Calculated properties

orthorhombic Ti$_{5}$ReMo$_{2}$ [No. 25]
functional: HSE06 hybrid DFT
volume: 16.1 Å³ per atom

Hf2Pt2InSb [I-42d]
functional: r2SCAN meta-GGA
volume: 21.3 Å³ per atom

tetragonal Ga$_{2}$Al$_{3}$As$_{3}$Sb$_{2}$ [No. 119]
functional: r2SCAN meta-GGA
volume: 25.4 Å³ per atom

rhombohedral Sr$_{4}$Pd$_{2}$Au [No. 166]
functional: DFT (PBEsol)
volume: 29.2 Å³ per atom

K2Ti2O5 [C2/m]
functional: DFT (PBEsol)
volume: 15.4 Å³ per atom

Pd5Sn [Cmmm]
functional: SevenNet-0 (machine-learned potential)
volume: 16.2 Å³ per atom

cubic MgScGa [No. 216]
functional: r2SCAN meta-GGA
volume: 22.3 Å³ per atom

Au5Cu [Amm2]
functional: EAM (force field)
volume: 16.2 Å³ per atom

SiSbTe3 [R-3]
functional: rVV10
volume: 33.3 Å³ per atom

tetragonal SrAu$_{2}$ZnGa [No. 119]
functional: r2SCAN meta-GGA
volume: 21.5 Å³ per atom

Rb2CoF6 [Fm-3m]
functional: CHGNet 0.3.0 (machine-learned potential)
volume: 17.7 Å³ per atom
experimental value: volume 16.82 Å³/atom (diffraction)

WMoS2Te2 [P2/m]
functional: r²SCAN+D3(BJ)-ATM
volume: 21.8 Å³ per atom

triclinic Si$_{5}$Ge$_{3}$O$_{16}$ [No. 1]
functional: rigid-ion Morse (force field)
volume: 12.5 Å³ per atom

tetragonal ScNi$_{2}$Al$_{2}$ [No. 129]
functional: DFT (PBEsol)
volume: 14.8 Å³ per atom

Cu3PS2Se2 [Fmm2]
functional: DFT (PBEsol)
volume: 18.3 Å³ per atom

trigonal La$_{2}$Ir [No. 164]
functional: r2SCAN meta-GGA
volume: 35.6 Å³ per atom